Calculated properties

Calculations on NiSbZr2 in Amm2, #38 with PBEsol yield a volume of 19.2 Å³ per atom.

With r²SCAN, we obtain for Au5ScSi in P4/mmm, #123 a volume of 18.1 Å³ per atom.

With PET-MAD-S 1.6 (machine-learned potential), we obtain for Au3Ta in P4/mmm, #123 a volume of 17.6 Å³ per atom.

Calculations on Cd5HgS3Se3 in P3m1, #156 with Stillinger-Weber (force field) yield a volume of 26.3 Å³ per atom.

With r2SCAN+D3(BJ), we obtain for Mg6ZrO8 in Fm-3m a volume of 10.4 Å³ per atom.

Calculations on Sn3CSi in R3m with LDA yield a volume of 22.1 Å³ per atom.

With Stillinger-Weber (force field), we obtain for Cd2Se3Zn in P3m1, #156 a volume of 25.9 Å³ per atom.

With HSE06, we obtain for Cu2EuSn2 in C2/m, #12 a volume of 22.2 Å³ per atom.

Calculations on AlBaCu2S4 in I-42m, #121 with r²SCAN yield a volume of 21.0 Å³ per atom.

With HSE06, we obtain for dicalcium cuprate in Immm, #71 a volume of 12.5 Å³ per atom. When Ca2CuO3 (Immm) is measured, the volume is 12.56 Å³/atom (diffraction).

With SevenNet-0 (machine-learned potential), we obtain for SrCa4Mg in P4/mmm a volume of 40.7 Å³ per atom.

Calculations on Ag2HgGeSSe3 in Cm with PET-OMAD-S (machine-learned potential) yield a volume of 24.9 Å³ per atom.